DFT results

Task: estimate the PET-MAD-S 1.6 (machine-learned potential) result for ScLiSn [F-43m].
Answer: formation energy from the elements -0.40 eV per atom

Task: estimate the PBE+D3(BJ) result for ordered Mg₀.₅Zn₀.₅SnO₂ [I4mm].
Answer: formation energy from the elements -1.48 eV per atom

Task: estimate the optB88-vdW result for 1T-HfSe₂ [P-3m1].
Answer: calculated lowest direct bandgap 1.538 eV
In experiments on it, the smallest direct gap is 2.02 eV (1T, reflectivity).

Task: estimate the PBE result for the strontium aluminum silicide SrAl₂Si₂ [P-3m1] (+1.5% biaxial strain in the (0001) plane).
Answer: N(E) within ~0.2 eV of E_F 0.148 states/eV per atom, strain energy 4.431 meV atom⁻¹ and ⟨σ_∥⟩ (tension positive) 2.031 GPa